Simulation summary

| formula | space group | theory | volume per atom [Å3/atom] | observed |
|---|---|---|---|---|
| Ti₂Mo₄In₃C₃ | C2/c | r2SCAN | 14.7 | - |
| (H₃O)NO₃ | Pna2₁ | r2SCAN+rVV10 | 8.7 | volume 9.20 Å³/atom (diffraction) |